{"formula": "GaIn2AsSb2", "sg": "P3m1, trigonal", "xc": "PBEsol+D3(BJ)", "V/N [Å3/atom]": 29.3}
{"formula": "SnSc4SiO4", "sg": "Cmmm, orthorhombic", "xc": "DFT-r2SCAN", "V/N [Å3/atom]": 16.4}
{"formula": "Sc2CS", "sg": "I-42d, tetragonal", "xc": "DFT (LDA)", "V/N [Å3/atom]": 16.2}
{"formula": "GaAg2Ti3", "sg": "P4/mmm, tetragonal", "xc": "optB88-vdW", "V/N [Å3/atom]": 16.7}
{"formula": "ZrCuAl", "sg": "P-6m2", "xc": "rev-vdW-DF2", "V/N [Å3/atom]": 16.8}
{"formula": "TiMo2Pt2Al3", "sg": "P4mm", "xc": "DFT-HSE06", "V/N [Å3/atom]": 15.1}
{"formula": "Cd5OSe4", "sg": "I-4m2, tetragonal", "xc": "PET-OMAD-S (machine-learned potential)", "V/N [Å3/atom]": 25.1}
{"formula": "Sr3SSe2", "sg": "P-3m1, trigonal", "case": "+1% uniaxial strain along [1-100]", "xc": "PET-MAD-S 1.6 (machine-learned potential)", "V/N [Å3/atom]": 29.9}
{"formula": "Ta2Ru3Al", "sg": "Cmmm", "xc": "r2SCAN+SOC", "V/N [Å3/atom]": 14.9}
{"formula": "Rh2VMg", "sg": "P4/mmm, tetragonal", "xc": "TM", "V/N [Å3/atom]": 14.2}
{"formula": "Ti3ZrS8", "sg": "P1, triclinic", "xc": "DFT-r2SCAN", "V/N [Å3/atom]": 18.6}
{"formula": "SnCoLi2S4", "sg": "I-42m, tetragonal", "xc": "DFT-HSE06", "V/N [Å3/atom]": 21.1, "measured": "SnCoLi2S4 (Pc): volume 21.15 Å³/atom (296 K, diffraction)"}